BaCa3Rh3H12 (R-3m) | DFT (PBEsol) | formation enthalpy: -0.62 eV/atom
B4C3Re2W3 (#156) | r2SCAN meta-GGA | formation enthalpy: -0.24 eV/atom
AlBr6Y (#146) | r²SCAN+rVV10 | formation enthalpy: -1.67 eV/atom
NaNbWO6 (Cm), no spin | r2SCAN meta-GGA | formation enthalpy: -2.53 eV/atom
C2MoV (#194) | r2SCAN meta-GGA | formation enthalpy: -0.29 eV/atom
CaLaSi4 (#191) | r2SCAN meta-GGA | formation enthalpy: -0.50 eV/atom
As4Sn3Y (#139) | r2SCAN meta-GGA | formation enthalpy: -0.40 eV/atom
PbS2Zr (#194) | DFT (PBEsol) | formation enthalpy: -1.19 eV/atom
rubidium dichloroiodide (#166) | r²SCAN+rVV10 | formation enthalpy: -1.31 eV/atom; vs observed: RbICl2 (Pnma): formation enthalpy = -491.3 kJ/mol, or -1.273 eV/atom (powder, reaction calorimetry with aqueous silver nitrate)
cubic Tl2SiF6 (Fm-3m) | HSE06 hybrid DFT | formation enthalpy: -2.77 eV/atom
Ni3O6Zn (#146) | r²SCAN+U | formation enthalpy: -1.03 eV/atom
CdGaS4Sb (#82) | r²SCAN+rVV10 | formation enthalpy: -0.45 eV/atom
GaLi2Mg (#216) | r2SCAN meta-GGA | formation enthalpy: -0.25 eV/atom
AsCuSSr2 (#194) | HSE06 hybrid DFT | formation enthalpy: -1.49 eV/atom
CuS5TaZr (#36) | r²SCAN+rVV10 | formation enthalpy: -1.20 eV/atom
Ba2O8Pt3 (#166) | r2SCAN meta-GGA | formation enthalpy: -1.42 eV/atom